DFT results

When Co3Pt4Fe (P-4m2, tetragonal) (-0.75% (001) biaxial strain) is calculated with MACE-MPA-0 (machine-learned potential), the energy relative to the unstrained cell is 1.493 meV/atom and the mean in-plane stress, positive in tension is -2.374 GPa. We ran PBEsol on RuNiCuAl (P4mm) and found that its volume is 12.0 Å³/atom. When RbCs3Cl4 (Cmmm, orthorhombic) is calculated with PET-OMat-S (machine-learned potential), the volume is 36.0 Å³/atom. We ran r²SCAN on Mn2PBr (R3m, rhombohedral) (remark: not the ground state) and found that its net moment is 2.39 μB/atom. When GePbCSn (R3m, rhombohedral) is calculated with LDA, the energy of formation is 0.86 eV/atom. When Re2Hf (P6_3/mmc, hexagonal) (+0.75% (0001) biaxial strain) is calculated with PBEsol, the volume is 17.0 Å³/atom. When Ni2Pd2GeSi3 (Pm, monoclinic) (-0.5% (001) biaxial strain) is calculated with BLYP, the density of states within about 0.2 eV of the Fermi level is 0.327 states/eV per atom. We ran PBE on CuFeCr4S8 (F-43m) (remark: not the ground state) and found that its energy of formation is -0.62 eV/atom. We ran PET-OMAD-S+D3(BJ) (machine-learned potential) on wurtzite InSb (P63mc) and found that its volume is 33.3 Å³/atom. As measured, InSb (F-43m) has a volume of 33.85 Å³/atom (diffraction). When MgAg2 (Cmcm) (at 8 GPa) is calculated with MACE-MPA-0 (machine-learned potential), the volume is 16.7 Å³/atom. When GeSi3C4 (P3m1, trigonal) (in the PbSi3C4 lattice) is calculated with HSEsol, the calculated band gap is 2.78 eV. We ran SevenNet-0 (machine-learned potential) on tetragonal BaTiO3 (P4mm) (-3% uniaxial strain along [001], other dimensions held) and found that its energy relative to the unstrained cell is 3.343 meV/atom and its uniaxial stress, positive in tension is -2.761 GPa. We ran PBE on a 2D sheet of Si2AsP and found that its calculated band gap is 1.79 eV. When Zn3CdS4 (R3m, rhombohedral) is calculated with PBE, the energy of formation is -0.74 eV/atom. When Zr2TiHfO8 (P-42m, tetragonal) (uniaxially strained by -1% along [001]) is calculated with PET-OMAD-S (machine-learned potential), the volume is 10.6 Å³/atom. We ran PBE+D3 on Mg3As2 (Pn-3m) and found that its volume is 23.1 Å³/atom. In the lab, it shows a volume of 22.70 Å³/atom (diffraction). When K4InTaCl12 (R-3m) is calculated with PET-MAD-S 1.6 (machine-learned potential), the lowest optical phonon at the zone centre (negative if imaginary) is -56.15 cm⁻¹. When AlB3N4 (P-6m2, hexagonal) (at 4 GPa) is calculated with HSE06, the calculated band gap is 3.40 eV. We ran LDA on a sheet of CrNbS4 (on the lattice of CrNbSe4) and found that its density of states within about 0.2 eV of the Fermi level is 0.567 states/eV per atom, its spin polarisation near the Fermi level is 35.77 % and its largest spin moment on one atom is 2.487 μB. When NbTaSb2 (P1, triclinic) (ordered, space group Imm2) is calculated with PBEsol, the volume is 20.7 Å³/atom. We ran Stillinger-Weber (force field) on Zn2Hg2TeSe3 (Fmm2, orthorhombic) and found that its lowest optical phonon at the zone centre (negative if imaginary) is 71.78 cm⁻¹. When ZnMg2O3 (P-3m1, trigonal) (uniaxially strained by +1.6% along [0001]) is calculated with PBEsol, the lowest optical phonon at the zone centre (negative if imaginary) is 130.8 cm⁻¹, the mean electronic relative permittivity is 3.815, the long-wavelength refractive index (mean over directions) is 1.953 and the birefringence (extraordinary less ordinary index) is -0.010. When NaCl-type SrS is calculated with PBEsol, the volume is 26.6 Å³/atom. Measurements on it find a volume of 27.27 Å³/atom (diffraction). We ran PET-OMat-S (machine-learned potential) on Ga2Pd2Ce (P4/nmm, tetragonal) (+1.5% (110) biaxial strain) and found that its energy relative to the unstrained cell is 0.710 meV/atom and its mean in-plane stress, positive in tension is 0.474 GPa.